compound  symmetry  case  method  remark  atomic volume [Å³/atom]  observed
BaPtZn  Cmcm  -  PBEsol  -  25  -
FrAgS  Cmcm  -  PBEsol  -  34  -
K2NiF4-type Rb2MgF4  -  -  HSE06  -  17  -
MgPt2Sn  I4/mmm  -  vdW-DF3-opt1  -  17  -
In4GaAsSb4  Imm2  biaxial ε∥ = -2.4%, (001) plane  optPBE-vdW  -  33  -
211 MAX phase vanadium aluminum carbide  -  -  BEEF-vdW  -  12  -
SrCaMgAsP  Cmc21  -  HSE06  -  26  -
defect chalcopyrite manganese gallium selenide  -  -  PBEsol  -  24  volume 24.76 Å³/atom (diffraction)
Cs2Al2As2S  C2/m  P = 8 GPa  HSE06  -  25  -
CdSc2SeTe3  P1  -  r2SCAN  -  36  -
Rb2LaBiTeS3  Pm  -  HSE06  -  33  -
Ag2In  C2/c  -  PET-OMat-S (machine-learned potential)  -  20  -
YAgSe2  P2/m  -  PET-OMat-S+D3(BJ) (machine-learned potential)  -  25  -
MnPb4  Im-3m  -  r2SCAN  -  30  -
WAsO4  Amm2  -  r2SCAN  doubtful: two programs disagree under PBEsol  16  -
Hf2S3Se  Pm  -  rVV10  -  24  -
CaCuGeSi2  I4mm  -  MS2  -  17  -
AlB2-type TaB2  P6/mmm  +1.2% biaxial strain in the (10-10) plane  BEEF-vdW  -  9  unstrained TaB2 (P6/mmm): volume 8.93 Å³/atom (diffraction)
strontium indate (SrIn2O4)  Pnma  biaxial ε∥ = -3%, (010) plane  r2SCAN  -  13  unstrained SrIn2O4 (Pnma): volume 13.10 Å³/atom (diffraction)
HfCuSn  P63mc  -  r²SCAN+SOC  -  18  -
MgHgSn2P4  I-4  -  r2SCAN  -  25  -
HfZr3Ta4N4  I4mm  -  PBEsol  -  14  -
Ba2BiNbO6  R-3  biaxial ε∥ = -1%, (0001) plane  PBEsol  -  15  -
HfMoCu  P4/nmm  -  TM  doubtful: the cell isn't fully relaxed  16  -
SrMn2C2  I4/mmm  -  HISS  -  14  -
Ru2Pt  P63/mmc  -  vdW-DF-cx  -  14  -
Mg2ZnO3  I4/mmm  P = 16 GPa  r2SCAN  -  9  -
Sr5CaGeO8  Immm  -  SevenNet-0+D3(BJ) (machine-learned potential)  -  16  -
Y2CoPtC  P4/mmm  -  PET-OMat-S (machine-learned potential)  -  18  -
NiCu7  Fm-3m  -  AM05  -  11  -
Be4TeO3  P-43m  -  r2SCAN  -  10  -
Li2SnBr6  R-3  P = 4 GPa  rVV10  -  23  -